First-principles data

Crystal & Symmetry & System & Functional & Result & observed \\
\hline
NaB3O5 & Fdd2 & - & PBE & enthalpy of formation -2.30 eV per atom & Na2B6O10 (phase not stated): formation enthalpy -1094.7 kcal/mol, or -2.6373 eV/atom (polycrystal, 298 K, solution calorimetry) \\
InGaS3 & Cmc21 & - & PBE & enthalpy of formation -0.63 eV per atom & - \\
monoclinic Co$_{2}$Sr$_{2}$O$_{5}$ & Pm & - & r²SCAN+U & max. atomic moment 2.71 μ_B; magnetisation μ$_{0M}$ 0.00 T; energy of the lowest non-ferromagnetic order relative to the ferromagnetic state -40 meV per magnetic atom & SrCoO2.5 (Ima2): ordered moment 3.12 μB (for Co, give or take 0.13, the larger of two, on the octahedral site, at 10 K, by neutron diffraction, on a powder) \\
orthorhombic ThSc$_{2}$CaO$_{6}$ & Pmn2$_{1}$ & - & r2SCAN & enthalpy of formation -3.79 eV per atom & - \\
rhombohedral TaFeMg$_{2}$O$_{6}$ & R3 & - & r²SCAN+U & calculated E$_{g}$^dir 3.06 eV & - \\
tetragonal LaLiTe$_{2}$ & I4$_{1}$/amd & - & r²SCAN+rVV10 & magnetic moment per atom 0.00 μB per atom & - \\
triclinic H$_{4}$POBr & P1 & - & r²SCAN+D4 & energy relative to competing phases 130 meV/atom & - \\
orthorhombic Mn$_{3}$SrO$_{4}$ & Pmmm & - & r²SCAN+U & max. atomic moment 4.20 μ_B; magnetisation μ$_{0M}$ 0.00 T; energy of the lowest non-ferromagnetic order relative to the ferromagnetic state -95 meV per magnetic atom & - \\
Li2Ni3F12 & Cmm2 & element: Li & r2SCAN & mean binding energy of lithium in the compound 7.08 eV per atom; V$_{avg}$ for 100% Li extraction 7.08 V; ΔV/V$_{0}$ on Li insertion (V$_{0}$ = volume of the Li-free host) 6.3 %; energy above competing phases after complete Li removal 56 meV/atom; average voltage for full Li extraction 7.08 V & - \\
tetragonal ZnSrAsF & P4/nmm & - & r2SCAN & shear modulus 34.4 GPa; Young's modulus of elasticity 87 GPa & - \\
cubic SnCaBa & F$\bar{4}$3m & - & r2SCAN & magnetic moment per atom 0.00 μB per atom & - \\
orthorhombic Th$_{3}$O$_{4}$S$_{2}$ & Pnma & - & r²SCAN+rVV10 & volume per atom 16.8 A^3/atom & - \\
hexagonal CuLu$_{3}$SiS$_{7}$ & P6$_{3}$ & - & r²SCANh & magnetic moment per atom 0.00 μB per atom & - \\
cubic Sn$_{4}$Ni$_{5}$Zr$_{4}$ & P$\bar{4}$3m & - & PBE & enthalpy of formation -0.60 eV per atom & - \\
orthorhombic CoAg$_{2}$Te$_{2}$ & Ibam & double counting: fixed, kelvin: 600 & PBEsol+DMFT at 600 K with a fixed double counting, paramagnetic & paramagnetic DMFT band gap 0.0 eV; m*/m$_{DFT}$ from DMFT 1.8; DMFT Sommerfeld coefficient per mole of formula units 17.5 mJ/(mol K²); DMFT long-time local moment along one axis in the paramagnetic state, maximum over sites 0.8 μ_B; largest single-axis instantaneous local moment from dynamical mean-field theory 1.59 μ_B & - \\
tetragonal Co$_{2}$LiBO$_{4}$ & I$\bar{4}$2m & - & r2SCAN & enthalpy of formation -1.80 eV per atom & - \\